Calculated properties

[GGA-PBEsol] FeCs2BrF6 (I4/mmm), [110] axis strained uniaxially by +2.4%: V/N = 20.2 A^3/atom
[HSE12+SOC] CsZn2I5 (C2): shear sound speed (polycrystalline) = 0.868 km s⁻¹, θ_D from the mean sound velocity = 81.05 K
[rSCAN] TaRuCoPt (Pmmm): N(E) within ~0.2 eV of E_F = 0.562 states/eV per atom, mean carrier speed at the Fermi energy = 4.173 10⁵ m/s
[GGA-PBEsol] sodium bromide NaBr (P63/mmc), under 3 GPa: V/N = 27.9 A^3/atom [experiment: NaBr (Fm-3m) at ambient pressure: volume = 26.65 Å³/atom (305 K, diffraction)]
[MACE-MPA-0 (machine-learned potential)] intermetallic CoPdCu (Imm2): bulk modulus B = 153 GPa
[GGA-PBEsol] barium molybdenum tungsten oxide Ba2MoWO8 (I-4) (remark: doubtful): directionally averaged hole effective mass (harmonic mean) = 2.935 m0
[HSE] intermetallic PtCu3 (Pm-3m) (remark: doubtful): mean carrier speed at the Fermi energy = 8.217 10⁵ m/s
[HSE06+BSE] C4H8N2O4 (C2/m), at 2 GPa: lowest direct exciton binding energy = 2.605 eV, excitation energy of the lowest-lying bright excitonic state = 3.715 eV